Computed values

We ran r2SCAN on D019 Fe3Ge (space group P63/mmc, hexagonal) and found that its unit-cell parameter a is 5.169 Å and its c-axis length is 4.231 Å. In experiments on it, a = 5.169, c = 4.222 Å (diffraction).
When a neutral Mg interstitial in Mg4ZnIn5 (space group P-1) (30-atom cell) is calculated with HSE06 (remark: doubtful: a label or description may not fit the structure that was computed), the N(E) within ~0.4 eV of EF is 0.329 states/eV per atom.
We ran v2-sregTM on palladium incorporated on the aluminum sublattice in L10 MnAl (1 in 16) and found that its N(E) within ~0.4 eV of EF is 0.578 states/eV per atom, its spin polarization near the Fermi level is -37.53 %, its net magnetic moment of the simulation cell (spin only) is 40.91 μ_B and its maximum atom-resolved spin moment is 2.636 μ_B.
We ran HSE06 on selenium incorporated on the iodine sublattice in SrH4O2I2 (space group C2/m, monoclinic) (1 in 6) and found that its unit-cell parameter a is 10.98 Å, its lattice constant b is 9.616 Å, its c-axis length is 4.837 Å, its average distance from the impurity site to the 2 nearest atoms is 2.626 Å and its ΔV_atom/V_atom is -1.560 %.